{"formula": "diamond (carbon)", "case": "under 1.5 GPa", "xc": "DFT (LDA)", "unit cell dimension a [Å]": 3.529, "D_calc [g/cc]": 3.632, "average nearest-neighbor distance ⟨d_NN⟩ [Å]": 1.528, "mean distance between the carbon site and the 4 closest atoms [Å]": 1.528, "observed": "C (diamond, Fd-3m) at ambient pressure: a = 3.57 Å, density = 3.5 g/cm³ (300 K)"}
{"formula": "rhombohedral Ba2BiTaO6", "case": "(0001) biaxial strain, ε = -1%", "xc": "DFT-PBE", "unit cell dimension a [Å]": 6.087, "lattice parameter c [Å]": 15.00, "D_calc [g/cc]": 7.873, "average nearest-neighbor distance ⟨d_NN⟩ [Å]": 2.187, "shortest bond length from O to its first coordination sphere [Å]": 2.010, "maximum distance from O to its first-shell neighbors [Å]": 2.010}